Computed values

r2SCAN gives NiPdZn5 (space group P4/mmm, tetragonal) an electronic DOS in a window of about ±0.2 eV centered on the Fermi energy of 0.360 states/eV per atom. SCAN predicts that Ti2MoRu (space group P4/mmm, tetragonal) has an electronic DOS in a window of about ±0.2 eV centered on the Fermi energy of 0.799 states/eV per atom and an average electron speed at the Fermi level of 4.829 10⁵ m/s. HSE06 gives V3Ge2Sn (space group P3m1) (remark: doubtful) a net magnetic moment μ of 0.2 μB per atom. In the lab, unstrained InGaO3 (β-Ga2O3 type, C2/m) shows a band gap of 3.3 eV (approximate). RS-DDH predicts that InGaO3 (space group Cmc21, orthorhombic) (+1.5% uniaxial strain parallel to [100]) has a calculated minimum direct energy gap of 4.046 eV. PBEsol gives Al4C2SSe (space group I-4, tetragonal) a compression modulus of 111 GPa. When KMgBi (P4/nmm) is measured, the band gap is 0.02 eV (single crystal, 5.2 K, scanning tunnelling spectroscopy). PBEsol0 gives KMgBi (space group P4/nmm, tetragonal) a calculated energy band gap of 1.6 eV. r2SCAN gives KLi2Sb (space group R-3m, rhombohedral) an enthalpy of formation of -0.7 eV/atom. r2SCAN predicts that ZnIn2Se4 (space group P-42m) (-1% biaxial strain in the (001) plane) (remark: without LO-TO splitting) has a maximum zone-center phonon frequency (no LO-TO splitting) of 217 1/cm. HSE06 predicts that FeB-type TiSi ((100) in-plane biaxial strain of +0.8%) (remark: without LO-TO splitting) has a maximum zone-center phonon frequency (no LO-TO splitting) of 464 1/cm. As measured, MgB2 (P6/mmm) has a plasma energy of 6.3 eV (roughly, along c, from the spectral weight below 1.7 eV, at room temperature, by ellipsometry and reflectivity, on a single crystal) and a plasma energy of 6.3 eV (in the basal plane, 295 K, ellipsometry and reflectivity). LDA gives AlB2-type MgB2 (space group P6/mmm, hexagonal) an electronic DOS in a window of about ±0.4 eV centered on the Fermi energy of 0.226 states/eV per atom, an unscreened plasma energy averaged over polarisation directions of 7.161 eV, a basal-plane Drude plasma energy ħω_p of 7.279 eV, a free-carrier plasma energy in the c direction of 6.921 eV, a ⟨ρλ⟩ (orientational average) of 8.874 10⁻¹⁶ Ω m² and a product of resistivity and electron mean free path in the ab plane of 8.305 10⁻¹⁶ Ω m². r2SCAN gives SrAl4S7 (space group C2/c, monoclinic) (-2% uniaxial strain parallel to [010]) a lowest ω_opt(Γ) (< 0 if imaginary) of 40.48 1/cm, a mean clamped-ion dielectric constant of 4.156 and a polarization-averaged long-wavelength refractive index of 2.038. MACE-MPA-0+D3(BJ) (machine-learned potential) predicts that HfSnPt2Se8 (space group P2/m, monoclinic) has an enthalpy of formation of -0.6 eV/atom. HISS predicts that NaLiSrSiO4 (space group I-4, tetragonal) has an effective mass of electrons of 0.47 m₀. r2SCAN+rVV10 gives 2H-MoTe2 (space group P63/mmc) (+2.25% uniaxial strain along [1-100], other dimensions held) an E_strained − E_unstrained of 4.696 meV atom⁻¹ and an applied uniaxial stress (σ > 0 for tension) of 2.684 GPa. AM05 predicts that Ni5ZnSe (space group P4/mmm, tetragonal) has an atomic volume of 12 A^3/atom. r2SCAN+SOC gives TiAl3-type Pd3In ((110) in-plane biaxial strain of +2%) an electronic DOS in a window of about ±0.2 eV centered on the Fermi energy of 0.404 states/eV per atom, an average electron speed at the Fermi level of 6.607 10⁵ m/s, an E_strained − E_unstrained of 8.053 meV atom⁻¹ and a mean in-plane stress (negative in compression) of 3.995 GPa. SCAN gives KTlBr2 (space group P4/mmm, tetragonal) a calculated energy band gap of 2.8 eV. PET-MAD-S 1.6 (machine-learned potential) predicts that KSrHgP (space group F-43m, cubic) has an atomic volume of 28 A^3/atom. r2SCAN+D3(BJ) predicts that Zr3S4Te2 (space group P3m1, trigonal) ((0001) in-plane biaxial strain of -1%) has an out-of-plane strain normal to (0001) of 0.456 %. PBEsol predicts that CsLiTeCl6 (space group P312, trigonal) has an atomic volume of 33 A^3/atom. PET-OMAD-S (machine-learned potential) predicts that GaAl5P3Sb3 (space group Pmm2, orthorhombic) has an atomic volume of 24 A^3/atom. PET-OMat-S (machine-learned potential) gives CaAu3Si (space group I4mm, tetragonal) (remark: without LO-TO splitting) a maximum zone-center phonon frequency (no LO-TO splitting) of 345 1/cm. PBEsol on HSE06 bands + spin-orbit coupling predicts that MgZnTe2 (space group P-4m2) has an isotropically averaged electron mobility μ_e at 300 K of 600.8 cm²/Vs, an electron mobility (⊥ c, 300 K) of 607.6 cm²/Vs, a μ_e along c at 300 K of 587.1 cm²/Vs, an electron mobility (strain-plane average, 300 K) of 597.4 cm²/Vs, a μ_e at 300 K (⊥ strained plane) of 607.6 cm²/Vs and a hole mobility μ_h at 300 K (averaged over directions) of 59.34 cm²/Vs. HSE06 predicts that Sr2PtZn3 (space group R-3m, rhombohedral) (remark: without LO-TO splitting) has a maximum zone-center phonon frequency (no LO-TO splitting) of 147 1/cm.